Simulation summary

Experiment gives Cs2LiVO4 (Cmc21) a volume of 19.02 Å³/atom (diffraction). When Cs2LiVO4 (Cmc21) is calculated with SevenNet-l3i5 (machine-learned potential), the V/N is 20.0 Å^3/atom.
We ran rev-vdW-DF2 on InGaSe2 (P6_3mc, #186) (-0.5% biaxial strain parallel to (0001)) and found that its V/N is 27.2 Å^3/atom.
In the lab, SiO2 (P6222) at ambient pressure shows a volume of 13.23 Å³/atom (diffraction). We ran CHGNet 0.3.0 (machine-learned potential) on SiO2 (P6222) (at 9 GPa) and found that its V/N is 13.1 Å^3/atom.
We ran rigid-ion Morse (force field) on MgZnO2 (P-6m2, #187) and found that its V/N is 11.0 Å^3/atom.